formula, symmetry, case, theory, remark, computed E_gap [eV], observed
monoclinic Au₄BSi, C2/m, using the Pt₄BSi cell parameters, HSE06 hybrid DFT, -, 0.00, -
Zr4Pt4SnGeSi2, Pm, "+2.4% uniaxial strain along [001], other dimensions held", HSE06 hybrid DFT, -, 1.41, -
Mn3CoNi4, P4/mmm, +1.5% biaxial strain in the (001) plane, TASK, -, 0.00, -
triclinic AgAuGa₂Te₈, P1̄, -, r2SCAN meta-GGA, -, 0.00, -
orthorhombic C₃H₂₀N₄O₁₀, Fmm2, under 1 GPa, r²SCAN+D3(BJ)-ATM, -, 5.55, -
orthorhombic NbPdSi, Pnma, [100] axis strained uniaxially by -1%, HISS, -, 0.00, -
monoclinic Rb₂BaCd₂Se₄, C2/m, -, HSE06 hybrid DFT, -, 2.21, -
27H-carborundum, P3m1, "+1% equibiaxial strain in (0001), other strain components zero", r²SCAN+D3(BJ)-ATM, -, 2.31, "unstrained SiC (4H, P63mc): band gap = 3.26 eV (300 K)"
tetragonal ordered LiMg₀.₅Cd₀.₅P, P4̄m2, -, PBEsol+D3(BJ), -, 1.27, -
tetragonal carbon bisulfide, P4₂/mnm, under 2 GPa, HSE06+D3, -, 3.36, -
trigonal ordered HfPtS₁.₅Se₂.₅, P3m1, "uniaxial strain ∥ [11̄00]: +2%, transverse dimensions constant", HSE06+D3, -, 0.84, -
cubic SrBaZrVO₆, F4̄3m, -, DFT-LDA, -, 0.00, -
tetragonal Cr₅Ir, P4/mmm, under 4 GPa, DFT (PBEsol), -, 0.00, -
tetragonal MnCuSn, I4mm, under 8 GPa, PBEsol+SOC, -, 0.00, -
hexagonal ordered Hg₀.₅Zn₀.₅Te, P6₃mc, -, DFT-LDA, doubtful: the gap is so narrow that the bands may be crossed or inverted, 0.14, -
tetragonal LaCoPtSi₂, P4/nmm, spin-unpolarized, HSE06 hybrid DFT, -, 0.00, -
trigonal ordered SnS₁.₅Se₀.₅, P3m1, (0001) plane strained biaxially by +2%, rev-vdW-DF2, -, 0.58, -
Mg2HgZnSeTe3, P1, -, DFT (PBEsol), -, 0.83, -
orthorhombic Rb₂MgIBr₃, Immm, under 1.5 GPa, GW (G0W0@HSE06), -, 6.11, -
rhombohedral BiIn₂FeO₆, R3, -, HSE06 hybrid DFT, not the ground state; doubtful: two programs disagree under PBEsol, 2.66, -
tetragonal magnesium dicarbide, P4₂/mnm, "+3% equibiaxial strain in (100), other strain components zero", r²SCANh, -, 3.88, -
triclinic C₁₆H₄F₆P₂O₂, P1̄, -, HSE06+D3, -, 2.19, -
hexagonal BaMoSe₃, P6₃/mmc, under 1 GPa, HSE06 hybrid DFT, -, 0.00, -
trigonal CsRbMgCrH₆, P3m1, ferromagnetic, r²SCAN+rVV10, -, 0.59, -
cubic Li₄HF₃, Pm3̄m, -, evGW0@PBEsol, -, 11.16, -
monoclinic Sn₃Se₄, C2/m, (001) plane strained biaxially by -2%, HSE06 hybrid DFT, -, 0.00, -
tetragonal Cs₂FeBrF₆, I4/mmm, spin-unpolarized, LDA+U, -, 0.00, -
trigonal ordered ScSb₀.₅As₀.₂₅P₀.₂₅, P3̄m1, -, DFT-LDA, -, 0.00, -
tetragonal ordered Ba₀.₅Sr₀.₅TiO₃, P4mm, -, HSE06 hybrid DFT, -, 3.32, "Ba0.5Sr0.5TiO3 (alloy, Pm-3m): band gap = 3.46 eV (film, optical absorption edge)"
tetragonal Au₂CuSbS₄, I4̄2m, -, rMS-RPBEl, -, 0.00, -
trigonal ordered Pb₂MgSe₂.₅Te₀.₅, P3̄m1, (112̄0) plane strained biaxially by +2.4%, HSE06 hybrid DFT, -, 0.72, -
monoclinic NiV₂S₄, C2/m, -, HSE06 hybrid DFT, "doubtful: a missing or small moment may come from starting with too little spin, or none", 0.00, -